Calculated properties

PbHg5Se2Te4 (space group Cm), at 2 GPa by HSE06 -> calculated E_gap 0.63 eV
Ba3GeO (space group Pm-3m) by AM05 -> calculated E_gap 0.00 eV [observed: Ba3GeO (Pnma): optical gap = 0.58 eV (at an unstated temperature, by diffuse reflectance, on a polycrystal)]
2H-CrS2 by r²SCANh -> calculated E_gap 1.31 eV
ZrRhPdAg (space group Pmmm) by optPBE-vdW -> calculated E_gap 0.00 eV
tetragonal AgInS2 by SOGGA -> calculated E_gap 0.29 eV [observed: band gap = 1.9 eV (chalcopyrite, 298 K, low-temperature form)]
Al6PAs5 (space group P-4m2), at 2 GPa by TM -> calculated E_gap 1.32 eV
SnPb5Te6 (space group P-31m) by r²SCAN+rVV10 -> calculated E_gap 0.00 eV
RbAsCl3F (space group P1), -3% biaxial strain in the (001) plane by TASK -> calculated E_gap 4.64 eV